First-principles data

AuAlS2 (gold aluminum sulfide) (space group P2/c)
functional: HISS
calculated band gap: 1.58 eV

SbAsSe4 (space group Cm)
functional: rev-vdW-DF2
calculated band gap: 0.43 eV

Ti3FeN (titanium iron nitride) (space group Cmcm), (110) surface plane, t_film = 8.6 Å
functional: DFT (PBEsol)
calculated band gap: 0.00 eV

Ba2PI(11-20) surface (space group R-3m), t_film = 11.7 Å
functional: HSE12+SOC
calculated band gap: 1.90 eV

ordered Mg0.5Cd0.25Zn0.25Se(010) surface (space group Cm), t_film = 4.2 Å
functional: DFT (PBEsol)
calculated band gap: 2.70 eV

Zr3Sn intermetallic, (001) thin film, thickness ~10 Å, Al replacing the outermost Sn atoms
functional: DFT (r2SCAN)
calculated band gap: 0.00 eV

GeAsSe (space group C2/m), two-dimensional structure, N = 5 layers
functional: r2SCAN+D3(BJ)-ATM
calculated band gap: 0.71 eV

PdAu3Cu2Sn8 intermetallic (space group Pm)
functional: hybrid DFT (HSE06)
calculated band gap: 0.00 eV

AlBiO4 (space group Cmmm), (100) surface, 9.7 Å film
functional: HISS+SOC
calculated band gap: 0.00 eV

MoCr2W2ZrN6 (space group P312)
functional: sX-LDA
calculated band gap: 0.00 eV

Pb2O3 (lead oxide) (space group Pnma), (001) surface plane, t_film = 5.9 Å
functional: HISS
calculated band gap: 2.81 eV

TcRb2Br2I4(001) surface (space group C2/m), t_film = 6.3 Å
functional: DFT-LDA
calculated band gap: 0.00 eV

C54 TiGe2(001) surface (space group Fddd), t_film = 10.9 Å
functional: DFT (PBEsol)
calculated band gap: 0.00 eV
experiment: bulk TiGe2 (Fddd): band gap = 0 eV (metallic, no gap)

CaCuAl intermetallic (space group Pnma)
functional: hybrid DFT (HSE06)
calculated band gap: 0.00 eV

SrAgVTe3 (space group P21/m), (100) surface, 7.6 Å film
functional: PBEsol+DMFT
calculated band gap: 0.00 eV

CaNi2Ga2 intermetallic (space group P4/nmm)
functional: HISS
calculated band gap: 0.00 eV

TaNi4Ga intermetallic (space group C2/m)
functional: HSEsol
calculated band gap: 0.00 eV

MgO2 (space group Pa-3), (110) surface, 6.8 Å film
functional: HISS
calculated band gap: 5.19 eV
experiment: MgO2 (Pa-3): optical gap = 4.41 eV (nanostructure, UV-Vis absorption)

MgGaAs (magnesium gallium arsenide) (space group C2)
functional: HSE12
calculated band gap: 0.62 eV

CaHfN2 (calcium hafnium nitride) (space group R-3m)
functional: WC
calculated band gap: 0.42 eV

ordered Ba0.5Sr0.5PtIn2 (space group P-1)
functional: DFT (PBEsol)
calculated band gap: 0.00 eV

Li2O (space group Pnma), (001) surface, 5.8 Å film
functional: GLLB-SC
calculated band gap: 6.82 eV
experiment: bulk Li2O (Fm-3m): optical gap = 6.6 eV (optical absorption)

Bi4S3 (bismuth sulfide) (space group C2/m)
functional: N12
calculated band gap: 0.00 eV

Pb2GeBr6 (space group P-31m)
functional: GW (G₀W₀@HSE06)
calculated band gap: 3.54 eV

ZrTiTe3 (zirconium titanium telluride) (space group P21/m), (010) surface plane, t_film = 7.6 Å
functional: hybrid DFT (HSE06)
calculated band gap: 0.35 eV

BaMg2Bi2 intermetallic (space group Fmmm)
functional: TASK
calculated band gap: 1.11 eV

ordered Hf0.5Zr0.5S1.5Se0.5 (space group C2/m), two-dimensional structure, N = 3 layers
functional: HSEsol
calculated band gap: 1.43 eV

Ca4Cu8SiGeAs6 (space group I-42m)
functional: BEEF-vdW
calculated band gap: 0.00 eV

ScAgZn2 intermetallic (space group F-43m), (110) surface plane, t_film = 4.5 Å
functional: hybrid DFT (HSE06)
calculated band gap: 0.00 eV

Nb2MoGa2 intermetallic (space group P4/mbm), (100) surface plane, t_film = 10.1 Å
functional: PBEsol+DMFT
calculated band gap: 0.00 eV

Hf6Zr2C4N (space group C2/m)
functional: BEEF-vdW
calculated band gap: 0.00 eV

MgScPt intermetallic (space group P-62m), (10-10) surface plane, t_film = 6.1 Å
functional: hybrid DFT (HSE06)
calculated band gap: 0.00 eV